r2SCAN+rVV10 gives monoclinic W3S4Se2 [Cm] (remark: doubtful) an electron band mass of 0.52 m₀.
WC predicts that the (110) surface of gallium phosphide (GaP) (slab thickness = 9.7 Å) (remark: doubtful: it includes the strain energy of another functional's geometry) has a surface energy σ of 0.91 J m-2. In the lab, the (110) surface of GaP (F-43m) shows a surface energy of 1.9 J/m² (zinc-blende, (110) face).
PBEsol+D3(BJ) predicts that an atomically thin sheet of In3Ga3Se2STe3 (remark: doubtful) has a valence band maximum below the vacuum level of 4.73 eV.
DFT (PBEsol) predicts that the neutral silicon self-interstitial in monoclinic GeSi2O6 [C2] (relative to the pure elements, supercell of 36 atoms) has an E_f of 1.90 eV.
MS2 predicts that a substitutional arsenic impurity at the silicon site in B20 cobalt monosilicide [P213] (sublattice concentration 1/16) has a calculated energy separation between the highest filled and lowest empty states of 0.000 eV.
PBE+D3(BJ) predicts that I substituting for S in MoVS2Se2 [P-6m2] (1 in 8) has an energy of substitution of 0.34 eV.
hybrid DFT (HSE06) predicts that orthorhombic chromium sulfide bromide (CrSBr) [Pmmn] has a magnetic moment per atom of 1.00 μB per atom. In the lab, it shows a saturation moment per atom of 0.9167 μB (orthorhombic layered van der Waals, single crystal, in a saturating field, magnetization).
PBE+D3(BJ) predicts that BiSbTe2 [P3m1] has a cell length a of 4.360 Å and a cell length c of 23.55 Å.
DFT (LDA) predicts that a substitutional phosphorus impurity at the silicon site (next to 4 Si) in cubic ordered Sn0.125Si0.875 [P-43m] (sublattice concentration 1/28) (remark: doubtful: it includes the strain energy of another functional's geometry) has an energy of substitution of 0.27 eV.
hybrid DFT (HSE06) gives a substitutional cadmium impurity at the indium site in tetragonal InGa2AlAs4 [P-4m2] (sublattice concentration 1/4) (remark: doubtful) a net magnetic moment of the simulation cell (spin only) of 1 Bohr magnetons.
HSE06@PBE gives the (10-10) surface of trigonal KTlCl2 [P-3m1] (slab thickness = 3.7 Å) a valence band maximum below the vacuum level of 6.44 eV.
DFT (PBE) gives a (0001) surface slab of AgCu3O2 (roughly 12 angstroms thick, using the ordered phase's crystallographic axes, outermost oxygen atoms replaced by sulfur) an average nearest-neighbour interatomic distance of 1.961 Å, a thickness d from the bottommost to the topmost atom of 12.25 Å and a nearest-neighbour separation between a substitutional atom and the host film of 2.136 Å.
DFT (LDA) predicts that an atomically thin sheet of monoclinic ordered WSe1.5S0.5 [Cm] (number of layers: 1) (remark: doubtful: it includes the strain energy of another functional's geometry) has an E_form of -0.61 eV atom⁻¹.
PET-OMAD-S (machine-learned potential) predicts that tetragonal sodium carbide (NaC) [I41/acd] has a volume per atom of 17.7 Å3/atom. When it is measured, the volume is 17.13 Å³/atom (diffraction).
DFT (PBEsol) gives N substituting for O (site 4 of 5) in In2GeSiO7 [Cm] (1 in 21) a cell length a of 6.601 Å, a b-axis lattice constant of 8.813 Å, a cell length c of 4.871 Å, an average distance from the dopant site to its nearest neighbor of 1.805 Å and a relative change in volume per atom of 0.973 %.
HSEsol predicts that an atomically thin sheet of trigonal ordered InSe0.5S0.5 [P-3m1] (number of layers: 1) has a calculated Eg^dir of 2.631 eV.
DFT (PBE) gives a neutral C interstitial in fcc Ir [Fm-3m] (27-atom cell, from the pure elements) an E_f of 2.65 eV.
r2SCAN+rVV10 predicts that the (110) surface of EuB6 [Pm-3m] (8.8 Å film) has a calculated Eg of 0.00 eV.
DFT (PBEsol) predicts that a substitutional lead impurity at the bismuth site in rhombohedral BiRuO3 [R3c] (sublattice concentration 1/6) has an energy of substitution of -0.05 eV.
DFT (LDA) gives an atomically thin sheet of monoclinic CdGeI4 [Pm] (number of layers: 1) a valence band maximum below the vacuum level of 6.11 eV.
GLLB-SC predicts that the (010) surface of orthorhombic AlBN2 [Pmc21] (slab thickness = 20.1 Å) has a calculated Eg^dir of 4.590 eV.
HSE06@PBE predicts that the (111) surface of vacancy-ordered double perovskite Cs2SnBr6 [Fm-3m] (18.7 Å film) has a conduction band minimum below the vacuum level of 4.54 eV.
PBE+D3 predicts that the (11-20) surface of rhombohedral CdZnSeTe [R3m] (slab thickness = 4.4 Å) has a valence band maximum below the vacuum level of 5.47 eV.
DFT (PBE) gives the (111) surface of L12 Fe3Pt (slab thickness = 6.4 Å) (remark: doubtful: it includes the strain energy of another functional's geometry) a surface energy σ of 1.85 J m-2.